{"formula": "Co₂AgS₄", "sg": "Fd3̄m", "xc": "vdW-DF-C09", "D(E) averaged from about 0.4 eV below to about 0.4 eV above EF [states/eV per atom]": 0.575}
{"formula": "Co₂Al₅", "sg": "R3̄m", "case": "spins alternating (11-20) planes", "xc": "r²SCAN", "D(E) averaged from about 0.4 eV below to about 0.4 eV above EF [states/eV per atom]": 0.430, "largest single-site spin moment (m_max) [μ_B]": 0.906}
{"formula": "Zr₄Ti₄CdAg₃", "sg": "I4mm", "case": "on the lattice of Zr4Ti4CuAg3", "xc": "AM05", "D(E) averaged from about 0.4 eV below to about 0.4 eV above EF [states/eV per atom]": 0.892}
{"formula": "Fe4Co3MnB4", "sg": "Amm2", "xc": "rSCAN", "D(E) averaged from about 0.4 eV below to about 0.4 eV above EF [states/eV per atom]": 0.561, "spin polarisation of the electronic states near the Fermi level [%]": -49.24, "largest single-site spin moment (m_max) [μ_B]": 3.044}
{"formula": "CoPdB₂", "sg": "P2₁/c", "case": "+1% uniaxial strain along [010]", "xc": "r²SCAN", "D(E) averaged from about 0.4 eV below to about 0.4 eV above EF [states/eV per atom]": 0.453}
{"formula": "TaMo₃Se₈", "sg": "P6̄m2", "xc": "GFN1-xTB (tight binding)", "remark": "doubtful: it relaxed to a cell whose proportions differ from the given one's by over 8%", "D(E) averaged from about 0.4 eV below to about 0.4 eV above EF [states/eV per atom]": 0.338}
{"formula": "SnTe₂", "sg": "Pa3̄", "case": "+3% biaxial strain in the (111) plane, other dimensions held", "xc": "BLYP", "remark": "doubtful", "D(E) averaged from about 0.4 eV below to about 0.4 eV above EF [states/eV per atom]": 0.411}
{"formula": "Ag₄TeSe₂", "sg": "P1", "case": "+2% uniaxial strain along [100], other dimensions held", "xc": "r²SCAN", "D(E) averaged from about 0.4 eV below to about 0.4 eV above EF [states/eV per atom]": 0.109}
{"formula": "MnCo3Al2", "sg": "P-3m1", "xc": "PBEsol+SOC", "D(E) averaged from about 0.4 eV below to about 0.4 eV above EF [states/eV per atom]": 0.609, "largest single-site spin moment (m_max) [μ_B]": 2.685, "max. abs. orbital moment on a single atom [μ_B]": 0.016}
{"formula": "Zr", "sg": "Fm-3m", "observed": "Zr (P63/mmc): shear modulus = 36.1 GPa (low reliability), Young's modulus = 94.5 GPa, Poisson's ratio = 0.331 (sound velocities), transverse speed of sound = 2.25 km/s (polycrystal, 293 K); Zr (hexagonal, P63/mmc): longitudinal speed of sound = 4650 m/s (298 K)", "xc": "GGA-PBEsol", "D(E) averaged from about 0.4 eV below to about 0.4 eV above EF [states/eV per atom]": 1.421, "Hill-averaged shear modulus GH [GPa]": 31.72, "polycrystalline Young's modulus (Hill) [GPa]": 85.70, "ν_VRH": 0.351, "aggregate compressional wave velocity VP [km s⁻¹]": 4.504, "polycrystalline shear wave velocity [km s⁻¹]": 2.159}
{"formula": "ZrNb₆C₂N₅", "sg": "Imm2", "xc": "DFT-LDA", "D(E) averaged from about 0.4 eV below to about 0.4 eV above EF [states/eV per atom]": 0.425}
{"formula": "Rh5RuAl6", "sg": "Cmmm", "xc": "GGA-PBEsol", "D(E) averaged from about 0.4 eV below to about 0.4 eV above EF [states/eV per atom]": 0.179, "Hill-averaged shear modulus GH [GPa]": 123.7, "polycrystalline Young's modulus (Hill) [GPa]": 311.5, "ν_VRH": 0.259, "aggregate compressional wave velocity VP [km s⁻¹]": 6.803, "polycrystalline shear wave velocity [km s⁻¹]": 3.881}
{"formula": "Sn₄Zn₄Te₃Se₅", "sg": "Cmm2", "case": "Cmm2 order with 25% unlike pairs", "xc": "BEEF-vdW", "D(E) averaged from about 0.4 eV below to about 0.4 eV above EF [states/eV per atom]": 0.122}
{"formula": "Ge₃Bi₆SbAs₂", "sg": "C2/m", "case": "on the lattice of Sn3Bi6SbAs2", "xc": "vdW-DF2", "D(E) averaged from about 0.4 eV below to about 0.4 eV above EF [states/eV per atom]": 0.710}
{"formula": "TaTi₅Fe₄Cu₂", "sg": "I4/mmm", "xc": "TM", "remark": "doubtful: the average over energy may be far from the value at the Fermi level itself, and can even change the other way", "D(E) averaged from about 0.4 eV below to about 0.4 eV above EF [states/eV per atom]": 0.820}
{"formula": "Ag8In3Sn", "sg": "R3m", "case": "+3% uniaxial strain along [0001], other dimensions held", "xc": "rev-vdW-DF2", "D(E) averaged from about 0.4 eV below to about 0.4 eV above EF [states/eV per atom]": 0.364}
{"formula": "Hf3Ti2Se7Te3", "sg": "P3m1", "xc": "r2SCAN+rVV10", "D(E) averaged from about 0.4 eV below to about 0.4 eV above EF [states/eV per atom]": 0.304}
{"formula": "FeCoPd₄Ni₅", "sg": "Cm", "case": "+3% biaxial strain in the (001) plane, other dimensions held", "xc": "GGA-PBEsol", "D(E) averaged from about 0.4 eV below to about 0.4 eV above EF [states/eV per atom]": 1.192, "spin polarisation of the electronic states near the Fermi level [%]": -61.19, "largest single-site spin moment (m_max) [μ_B]": 3.014, "E(ε) − E(0) [meV per atom]": 30.08, "mean in-plane stress σ∥ (positive = tensile) [GPa]": 12.16}
{"formula": "CuGeP₂", "sg": "Cm", "xc": "GGA-PBEsol", "D(E) averaged from about 0.4 eV below to about 0.4 eV above EF [states/eV per atom]": 0.308, "total-energy difference E − E(ordered I4̄2d) [meV per atom]": 15.71}
{"formula": "BeTl₂PbTe₄", "sg": "Fmm2", "case": "on the lattice of BeTl2GeTe4", "xc": "DFT-LDA", "D(E) averaged from about 0.4 eV below to about 0.4 eV above EF [states/eV per atom]": 0.368}
{"formula": "Mo₇Co₆", "sg": "R3̄m", "case": "+1.5% uniaxial strain along [1-100]", "xc": "HSE", "D(E) averaged from about 0.4 eV below to about 0.4 eV above EF [states/eV per atom]": 0.578, "E(ε) − E(0) [meV per atom]": 2.525, "uniaxial stress σ (positive in tension) [GPa]": 3.758}
{"formula": "MnFeCo2Pb2", "sg": "Pmc21", "xc": "DFT-LDA", "D(E) averaged from about 0.4 eV below to about 0.4 eV above EF [states/eV per atom]": 0.992, "spin polarisation of the electronic states near the Fermi level [%]": -42.37, "largest single-site spin moment (m_max) [μ_B]": 3.292}
{"formula": "MnFe₄Pt₁₅", "sg": "P4/mmm", "xc": "GGA-PBEsol", "D(E) averaged from about 0.4 eV below to about 0.4 eV above EF [states/eV per atom]": 1.033, "spin polarisation of the electronic states near the Fermi level [%]": -31.13, "largest single-site spin moment (m_max) [μ_B]": 3.711}
{"formula": "CaRuCuSi₂", "sg": "C2", "xc": "vdW-DF2", "D(E) averaged from about 0.4 eV below to about 0.4 eV above EF [states/eV per atom]": 0.469}
{"formula": "TiCo6Pt5", "sg": "Cmmm", "case": "on the lattice of TiCo6Al5", "xc": "GGA-PBEsol", "D(E) averaged from about 0.4 eV below to about 0.4 eV above EF [states/eV per atom]": 1.444, "spin polarisation of the electronic states near the Fermi level [%]": -52.18, "largest single-site spin moment (m_max) [μ_B]": 1.447}
{"formula": "Ir5Co", "sg": "Amm2", "case": "spins up-down-up-down", "xc": "BLYP", "D(E) averaged from about 0.4 eV below to about 0.4 eV above EF [states/eV per atom]": 1.459, "largest single-site spin moment (m_max) [μ_B]": 1.501}
{"formula": "Y₂Pt₁₀Al₃Ga", "sg": "Amm2", "xc": "SCAN+rVV10", "D(E) averaged from about 0.4 eV below to about 0.4 eV above EF [states/eV per atom]": 0.232}
{"formula": "ordered In₂.₅Ga₀.₅Te₄", "sg": "I4̄", "case": "at 2 GPa", "xc": "DFT-LDA", "D(E) averaged from about 0.4 eV below to about 0.4 eV above EF [states/eV per atom]": 0.269}
{"formula": "SnSTe", "sg": "F4̄3m", "case": "on the lattice of ReSTe", "xc": "GGA-PBEsol", "D(E) averaged from about 0.4 eV below to about 0.4 eV above EF [states/eV per atom]": 0.323, "Hill-averaged shear modulus GH [GPa]": 18.65, "polycrystalline Young's modulus (Hill) [GPa]": 53.20, "elastic modulus C11 [GPa]": 147.8, "elastic modulus C12 [GPa]": 106.1, "elastic modulus C44 [GPa]": 17.33}
{"formula": "Zr₂TiCo₂Si₃", "sg": "Cmc2₁", "xc": "r²SCAN", "D(E) averaged from about 0.4 eV below to about 0.4 eV above EF [states/eV per atom]": 0.731}
{"formula": "CoNiV4Se8", "sg": "P-1", "case": "at 10 GPa", "xc": "GGA-PBEsol", "D(E) averaged from about 0.4 eV below to about 0.4 eV above EF [states/eV per atom]": 0.658}
{"formula": "V₄Fe₇RhSi₄", "sg": "P4̄3m", "case": "on the lattice of Mn4Fe7RhSi4", "xc": "r²SCAN", "remark": "doubtful", "D(E) averaged from about 0.4 eV below to about 0.4 eV above EF [states/eV per atom]": 0.675, "spin polarisation of the electronic states near the Fermi level [%]": 50.09, "largest single-site spin moment (m_max) [μ_B]": 1.168}